First-principles data

In experiments on unstrained Cu (Fm-3m), the volume is 11.83 Å³/atom (diffraction). Calculations on Cu [Fm-3m] (+1% uniaxial strain along [111]) with DFT-PBEsol yield an atomic volume of 11.4 Å³/atom.

Calculations on Ba3ZrSn2O9 [Cmmm] with DFT-PBE yield an atomic volume of 14.8 Å³/atom.

Calculations on B2 RhAl [Pm-3m] with DFT (LDA) yield an atomic volume of 12.9 Å³/atom.

With DFT (LDA), we obtain for CdAuSb [P4/nmm] (at a pressure of 1 GPa) an atomic volume of 23.5 Å³/atom.